Simulation summary

crystal, space group, system, method, remark, result, measured
monoclinic Cl2InP2V, "Pm, #6", -0.5% biaxial strain in the (100) plane, rev-vdW-DF2, -, largest local spin magnetic moment μ_spin 1.747 μ_B; strain energy per atom 0.211 meV per atom; half-trace of the in-plane stress tensor (compression negative) -0.263 GPa, -
cubic AlFeLa2O6, "Fm-3m, #225", at 2.5 GPa, vdW-DF2, -, largest local spin magnetic moment μ_spin 3.906 μ_B, -
pyrophanite (TiMnO3), R-3, -, DFT-LDA, not the ground state, largest local spin magnetic moment μ_spin 3.852 μ_B, "ordered moment = 4.55 μB (powder, for Mn, 4.2 K, neutron diffraction)"
Mg3Ni2O6, R-3c, -, PBE+U, -, largest local spin magnetic moment μ_spin 1.750 μ_B, -